Cs2Ti(IO3)6 (R-3): calculated and measured properties

Volume. Calculations give 17.17 Å³/atom with r²SCAN. Measurements give 16.96 Å³/atom (296 K, diffraction).